First-principles data

With r²SCAN, we obtain for Sr3Cd2Sn2 (Immm) a DOS within ~0.2 eV of E$_{F}$ of 0.454 states/eV per atom.

Calculations on WPd$_{3}$ (#123) with LDA yield a DOS within ~0.2 eV of E$_{F}$ of 0.799 states/eV per atom and a mean carrier speed at the Fermi energy of 4.600 10⁵ m/s.

Calculations on La4As2SSe2 (C2/m) with TASK yield a DOS within ~0.2 eV of E$_{F}$ of 0.164 states/eV per atom.

Calculations on Ca$_{3}$Ag$_{2}$Ga (#123) (+2% biaxial strain parallel to (100)) with HSE06 yield a DOS within ~0.2 eV of E$_{F}$ of 0.556 states/eV per atom, a strain energy per atom of 4.436 meV per atom and a mean in-plane normal stress in the tension-positive convention of 1.338 GPa.

In experiments on Fe3Sn2 (R-3m) at ambient pressure, the ordered moment is 2.1 μB (single crystal, for Fe, 5 K, saturation magnetization per Fe). With PBEsol, we obtain for Fe$_{3}$Sn$_{2}$ (#166) (at a pressure of 1.5 GPa) a DOS within ~0.2 eV of E$_{F}$ of 0.591 states/eV per atom, a spin polarization near the Fermi level of 7.64 % and a largest atomic spin magnetic moment of 2.046 μB.

With r²SCAN, we obtain for Hf$_{3}$Nb$_{2}$C$_{4}$ (#12) a DOS within ~0.2 eV of E$_{F}$ of 0.277 states/eV per atom.

With MS2, we obtain for BaRuGa6 (P4/mmm) a DOS within ~0.2 eV of E$_{F}$ of 0.438 states/eV per atom.

When unstrained Fe2AlB2 (orthorhombic Fe2AlB2 type, Cmmm) is measured, the ordered moment is 1 μB (powder, for Fe, magnetometry). With PBEsol, we obtain for Fe2AlB2 (Cmmm) (+1.2% uniaxial strain along [100]) a DOS within ~0.2 eV of E$_{F}$ of 0.506 states/eV per atom, a spin polarization near the Fermi level of -10.88 %, a largest atomic spin magnetic moment of 1.215 μB, a strain energy per atom of 1.298 meV per atom and a longitudinal stress in uniaxial tension (+) or compression (−) of 4.049 GPa.

With HSE06, we obtain for Sc$_{3}$Sb$_{2}$Te (#164) a DOS within ~0.2 eV of E$_{F}$ of 0.315 states/eV per atom, a G$_{H}$ of 42.66 GPa, an isotropic Young's modulus in the Voigt–Reuss–Hill (VRH) scheme of 106.3 GPa, an elastic tensor component C$_{11}$ of 124.1 GPa, an elastic tensor component C$_{12}$ of 37.35 GPa and an elastic tensor component C$_{13}$ of 49.02 GPa.

With r²SCAN, we obtain for MnAuNiAl (#47) (using the MnRhNiAl cell parameters) a DOS within ~0.2 eV of E$_{F}$ of 0.454 states/eV per atom, a mean carrier speed at the Fermi energy of 5.786 10⁵ m/s, a spin polarization near the Fermi level of -26.39 %, a largest atomic spin magnetic moment of 3.873 μB and an atomic orbital magnetic moment (most magnetic element) of 0.007 μB.

With optB88-vdW, we obtain for AuPb (P63/mmc) a DOS within ~0.2 eV of E$_{F}$ of 0.363 states/eV per atom, a mean carrier speed at the Fermi energy of 11.17 10⁵ m/s, a G$_{H}$ of 14.37 GPa, an isotropic Young's modulus in the Voigt–Reuss–Hill (VRH) scheme of 39.73 GPa, an elastic tensor component C$_{11}$ of 66.67 GPa and an elastic tensor component C$_{12}$ of 50.04 GPa.

With r2SCAN+rVV10, we obtain for BaMg2Au3 (P4/mmm) (remark: doubtful) a DOS within ~0.2 eV of E$_{F}$ of 0.399 states/eV per atom.